Calculated properties

- LaNiGeN [P4/nmm]: r2SCAN mass per unit volume 7.36 g/cm^3, E_hull (compound itself excluded from the hull) -79 meV atom⁻¹, E_coh 5.29 eV per atom, DOS at E_F 0.34 per eV per atom
- W2FeB2 [P4/mbm]: r2SCAN volume per atom 11 Å³ per atom
- MnO₂ [P3̄m1, no. 164]: PBE volume per atom 9 Å³ per atom; vs lab value: MnO2 (P42/mnm): volume 9.24 Å³/atom (diffraction)
- CuBi₂O₂Br₃ [Cmcm, no. 63]: r2SCAN ion-clamped dielectric constant (r²SCAN) 5.84
- OsHf₂Br₂ [I4/mmm, no. 139]: r2SCAN+rVV10 calculated E_gap 0.0 eV
- BiOF [Pnma, no. 62]: r2SCAN+D4 net magnetic moment μ 0.0 μ_B/atom
- Al(SO4)F [C2/c]: HSE06 ΔE_f -2.3 eV per atom
- Mo₂WTe₆ [Cm, no. 8]: r2SCAN+D4 volume per atom 26 Å³ per atom
- Mo₂Cs₃Br₃Cl₆ [R3m, no. 160]: r2SCAN+U+rVV10 ΔE_f -1.7 eV per atom
- Gd₂Cl₇ [P1, no. 1]: HSE06 calculated minimum direct band gap 2.26 eV
- HBO2 [Pna21]: r2SCAN net magnetic moment μ 0.0 μ_B/atom
- double perovskite ScSr₂SbO₆ [P2₁/c, no. 14]: r2SCAN+rVV10 net magnetic moment μ 0.0 μ_B/atom
- CuNaTe [F4̄3m, no. 216]: HSE06 calculated minimum direct band gap 1.61 eV
- SnBi₂Se₄ [R3̄m, no. 166]: rev-vdW-DF2 ΔE_f -0.4 eV per atom
- FeRbO₂ [I4̄2d, no. 122]: r2SCAN+U site magnetic moment (max.) 3.68 μ_B, magnetic polarization J 0.00 T, magnetic energy difference ΔE = E_other − E_FM (lowest-energy other order) -324 meV per magnetic atom; vs lab value: FeRbO2 (Pbca): ordered moment 3.925 μB (for Fe, neutron powder diffraction)
- UO2(OH) [Pna21]: r2SCAN+rVV10 ΔE_f -2.7 eV per atom
- MnNi3Be4 [P4/mmm]: r2SCAN+rVV10 ΔE_f -0.4 eV per atom
- Ga₂Si₄O₁₁ [P1̄, no. 2]: r2SCAN+rVV10 ΔE_f -2.7 eV per atom
- Rh₄LaSb₁₂ [Im3̄, no. 204]: r2SCAN ΔE_f -0.5 eV per atom
- Al₂BaSe₄ [I422, no. 97]: r2SCAN G 19 GPa, E-modulus 47 GPa
- Cs₂SiTe₃ [C2/m, no. 12]: r2SCAN ΔE_f -0.9 eV per atom
- HfTi2O [Cmmm]: r2SCAN G 107.3 GPa, E-modulus 263 GPa
- ScZnGa [P63mc], compare: mixture: BEEF-vdW against the same mixture ΔE vs. competing-phase mixture (BEEF-vdW) -38 meV atom⁻¹
- CrK₂HCl₄ [P4/mmm, no. 123]: r2SCAN+U calculated minimum direct band gap 2.17 eV
- cubic TiS₂: HSE06 calculated E_gap 0.2 eV; vs lab value: TiS2 (P-3m1): band gap 0.3 eV (give or take 0.1, an indirect gap, at an unstated temperature, by angle-resolved photoemission, on a nearly stoichiometric sample)
- CrCo₂O₆ [P3̄1m, no. 162]: r2SCAN+rVV10 bulk modulus 82 GPa
- PrMgPb6 [Fm-3m]: r2SCAN+rVV10 volume per atom 29 Å³ per atom
- CuKF₄ [Cmc2₁, no. 36]: HSE06+D3 volume per atom 14 Å³ per atom
- MnW₃B₄ [Amm2, no. 38]: r2SCAN mass per unit volume 13.52 g/cm^3, E_hull (compound itself excluded from the hull) 12 meV atom⁻¹, E_coh 6.88 eV per atom, DOS at E_F 0.36 per eV per atom
- YMg3 [Pm-3m]: PBE calculated E_gap 0.0 eV
- Tl₂OsFeSc₄ [P4/mmm, no. 123]: r2SCAN net magnetic moment μ 0.1 μ_B/atom
- Hf₂UN₂ [R3̄m, no. 166], no spin: r2SCAN ΔE_f -1.4 eV per atom